DFT results

1. hexagonal Fe₃Sn, +2.4% equibiaxial strain in (0001): LDA magnetic moment per atom 1.5 μB/atom; vs experiment: Fe3Sn (P63/mmc): net moment = 1.7 μB/atom (at 2 K, by SQUID magnetometry, on a single crystal)
2. tetragonal LiFeI₄ [I4̄]: r²SCAN50 magnetic moment per atom 0.0 μB/atom
3. tetragonal ZrVNi₂Ge₄ [P4mm], keeping the ZrTiNi₂Ge₄ lattice: r2SCAN magnetic moment per atom 0.2 μB/atom
4. tetragonal YMn₂Sn₂ [I4/mmm], keeping the YMn₂Ge₂ lattice: PBEsol magnetic moment per atom 0.7 μB/atom